{"compound": "Zn4Te3Se", "space_group": "P-43m", "system": "point defect Cu_Zn", "method": "r²SCAN+rVV10, against HSE06's band edges", "EA − EV [eV]": 0.63, "trap depth of the deepest defect level, relative to the nearest band edge [eV]": 0.63, "defect-related photoluminescence (PL) peak energy [eV]": 1.30, "classical carrier capture barrier ΔEb [eV]": 2.64}
{"compound": "RhSn8Ge15O48", "space_group": "P1", "system": "(111) surface", "method": "DFT (r2SCAN)", "surface energy [J m-2]": 1.0}
{"compound": "WScN3", "space_group": "R3c", "method": "DFT (r2SCAN)", "V/N [Å^3/atom]": 12}
{"compound": "Bi2BaO5", "space_group": "Cmcm", "method": "DFT (r2SCAN)", "calculated density [g/cm3]": 7.44, "E_compound − E_competing phases [meV atom⁻¹]": 78, "cohesive energy per atom [eV/atom]": 4.16, "electronic DOS g(EF) [per eV per atom]": 0.06}
{"compound": "Ag3CsSe2", "space_group": "C2/m", "method": "DFT (r2SCAN)", "calculated min. direct gap [eV]": 0.52}
{"compound": "Nb36CaSr5O96", "space_group": "C2", "method": "DFT (r2SCAN)", "V/N [Å^3/atom]": 13}
{"compound": "SnBa3N", "space_group": "P4/mmm", "method": "DFT (r2SCAN)", "V/N [Å^3/atom]": 34}
{"compound": "Ca16Ge15SiO48", "space_group": "P-1", "system": "(01-1)-oriented surface", "method": "DFT (r2SCAN)", "surface energy [J m-2]": 1.4}
{"compound": "CdYCsSe3", "space_group": "Cmcm", "experiment": "optical gap = 2.54 eV (for light along the 11.1 Å axis, at an unstated temperature, by optical absorption, on a single crystal)", "method": "HSE06+D3", "calculated bandgap [eV]": 3.1}
{"compound": "AgHg2BS4", "space_group": "Pmn21", "method": "DD-r²SCANH with spin-orbit coupling", "DD-r2SCANH minimum direct gap minus fundamental gap [eV]": 0.00}
{"compound": "Ta11MgSi24", "space_group": "C2", "method": "DFT (r2SCAN)", "calculated density [g/cm3]": 8.56, "E_compound − E_competing phases [meV atom⁻¹]": 50, "cohesive energy per atom [eV/atom]": 5.97, "electronic DOS g(EF) [per eV per atom]": 0.25}
{"compound": "Zr4HfO", "space_group": "C2/c", "system": "(331)-oriented surface", "method": "r²SCAN+rVV10", "surface energy [J m-2]": 2.1}
{"compound": "C15b Ni5Zr", "method": "DFT (r2SCAN)", "RMS Fermi velocity vF,rms [10⁵ m/s]": 2.14, "Drude plasma frequency for E ∥ a [eV]": 2.67, "unscreened plasma frequency along b [eV]": 2.67, "plasma frequency along the c axis [eV]": 2.67}
{"compound": "PbTl2S2", "space_group": "P-3m1", "method": "hybrid DFT (HSE06)", "calculated min. direct gap [eV]": 0.76, "calculated E_gap with SO coupling [eV]": 0.00}
{"compound": "gadolinium aluminate perovskite", "space_group": "Pnma", "experiment": "optical gap = 7.08 eV (host exciton energy)", "method": "hybrid DFT (HSE06)", "calculated min. direct gap [eV]": 6.83}
{"compound": "Zn3Al2Se6", "space_group": "R3", "method": "r²SCAN+rVV10", "remark": "with most of the surface rearranged", "degree of flatness of the equilibrium particle shape": 1, "fractional area of the dominant set of symmetry-equivalent faces on the Wulff polyhedron [%]": 29}
{"compound": "zircon-type neodymium vanadate", "method": "hybrid DFT (HSE06)", "remark": "4f moments left out", "total magnetic moment per atom [Bohr magnetons per atom]": 0.0}
{"compound": "Ca47CrSn16O16", "space_group": "I4/mmm", "method": "DFT (r2SCAN)", "calculated density [g/cm3]": 3.82, "E_compound − E_competing phases [meV atom⁻¹]": 21, "cohesive energy per atom [eV/atom]": 4.26, "electronic DOS g(EF) [per eV per atom]": 0.06}
{"compound": "Cu2CdGeTe4", "space_group": "I-42m", "method": "the study of doping limits (r²SCAN+rVV10, against HSE06's band edges)", "n-type doping limit below the CBM [eV]": 0.23, "p-type pinning energy relative to the VBM [eV]": -0.11}
{"compound": "CuAgSe4", "space_group": "P2_12_12_1", "method": "rev-vdW-DF2", "calculated bandgap [eV]": 0.1}
{"compound": "Ni3Fe5", "space_group": "P4/mmm", "experiment": "Fe0.625Ni0.375 (alloy): saturation moment per atom = 1.914 μB (2 K, mean moment, mainly fcc)", "method": "DFT (r2SCAN)", "max. atomic moment [μB]": 2.95, "net magnetization [T]": 2.06, "absolute value of the spin polarization at EF [%]": 57, "energy change from FM to the most stable non-FM ordering [meV per magnetic atom]": 26}
{"compound": "BaGa2O4 (barium gallate)", "space_group": "P6_322", "system": "(0001)-oriented surface", "method": "band alignment in G0W0 (on r²SCAN's bands)", "remark": "from the mean of two faces 1.1 eV apart; about 0.3 eV more on a face of like energy; the crystal distorts in a learned potential", "ionisation energy of the most stable surface (G₀W₀) [eV]": 7.66, "G0W0 electron affinity [eV]": 2.00}
{"compound": "AuPdDySi2", "space_group": "I-4m2", "method": "DFT (r2SCAN)", "bulk modulus B0 [GPa]": 139}
{"compound": "AgCu2Pd2Y", "space_group": "Imm2", "system": "(101)-oriented surface", "method": "RPBE", "CO adsorption energy (RPBE) [eV]": -0.85}